Calculated properties

HfSe (F4̄3m, no. 216)
functional: HSE06
remark: doubtful: it includes the strain energy of another functional's geometry
energy relative to the P-6m2 structure: 967.0 meV/atom

WNi₂Au (P4/mmm, no. 123), on the lattice of WNi2Cu
functional: PBEsol
density of states within about 0.2 eV of the Fermi level: 0.526 states/eV per atom
mean Fermi velocity: 4.775 10⁵ m/s
Drude plasma energy (mean over directions): 6.139 eV
Drude plasma energy (in the basal plane): 6.418 eV
Drude plasma energy (along c): 5.540 eV
resistivity times mean free path, ρλ (mean over directions): 8.197 10⁻¹⁶ Ω m²

Ru₂NiAl₃ (P4/mmm, no. 123)
functional: PBEsol+DMFT
largest lasting moment of a d shell in the paramagnet: 0.099 μB
largest instantaneous moment of a d shell: 1.368 μB
mass enhancement of the quasiparticles: 1.165

Sn₄C₅ (I4/m, no. 87)
functional: r2SCAN
density: 6.844 g/cm³
mean distance to the nearest neighbour: 2.255 Å
lattice constant a: 7.424 Å
lattice constant c: 4.710 Å
mean distance from the Sn site to its 6 nearest neighbours: 2.328 Å

HfZrO₄ (Pmmn, no. 59)
functional: r2SCAN
volume: 11.2 Å³ per atom

orthorhombic TiPd martensite, +1.2% biaxial strain in the (100) plane
functional: PET-MAD-S 1.6 (machine-learned potential)
volume: 15.6 Å³ per atom
expt.: unstrained TiPd (Pm-3m): volume 16.08 Å³/atom (diffraction)

MgHgBeS₃ (Imm2, no. 44)
functional: HISS+SOC
calculated band gap: 3.02 eV

K₂SnBrI₃ (Immm, no. 71)
functional: GW (G0W0@HSE06)
calculated band gap: 1.99 eV